## PbFCl-type bismuthyl bromide
HSE03 results
calculated smallest direct gap: 3.070 eV
experiment: smallest direct gap = 3.0 eV (293 K, optical absorption)

## Ge2Sc2Te5 [P-3m1], -0.75% uniaxial strain along [0001]
DFT-LDA results
calculated smallest direct gap: 0.763 eV

## Pt2SiGe [Pmc2_1], uniaxially strained by +1.5% along [100]
GGA-PBE results
longest distance from Si to its first shell of neighbours: 3.008 Å
mean transverse strain: -0.537 %

## goethite (HFeO2) [Pnma], (010) plane strained biaxially by +1%
GGA-PBE results
lattice constant a: 10.12 Å
lattice constant b: 3.001 Å
lattice constant c: 4.702 Å
density: 4.134 g/cm³
mean distance to the nearest neighbour: 1.439 Å
shortest distance from H to its first shell of neighbours: 0.988 Å
experiment: HFeO2 (Pnma): a = 9.956, b = 3.021, c = 4.608 Å (295 K, on the paper's own axes); unstrained HFeO2 (goethite, Pnma): density = 4.2 g/cm³ (specific gravity of mineral)

## InSbSeTe2, sheet
HSE results
calculated band gap: 0.6 eV

## Pb2SSe [P4/mmm], (110) plane strained biaxially by -1.2%
DFT-LDA results
strain normal to the (110) plane: 0.209 %

## YScAlN3 [P3m1], -2.4% biaxial strain parallel to (10-10), zero out-of-plane strain
GGA-PBEsol results
remark: doubtful: the gap is so narrow that the bands may be crossed or inverted
calculated band gap: 0.1 eV

## Zr2Mo5CrN8 [P2/m], external pressure of 6 GPa
r²SCAN results
longest distance from N to its first shell of neighbours: 2.263 Å
change in volume: -1.782 %

## MgNiO2 [C2/m], (001) plane strained biaxially by +0.75%
PET-OMat-S (machine-learned potential) results
energy relative to the unstrained cell: 1.095 meV/atom
mean in-plane stress, positive in tension: 2.412 GPa

## AgFeMnO4 [Pnma]
PBE+U results
volume: 12 Å³ per atom

## MnFePt6 [P4/mmm]
LAK results
calculated band gap: 0.0 eV

## Ta3VO10 [Pm], -1.5% biaxial strain in the (001) plane
r²SCAN results
lattice constant a: 3.835 Å
lattice constant b: 3.733 Å
lattice constant c: 12.88 Å
density: 6.786 g/cm³
mean distance to the nearest neighbour: 1.857 Å
shortest distance from O to its first shell of neighbours: 1.608 Å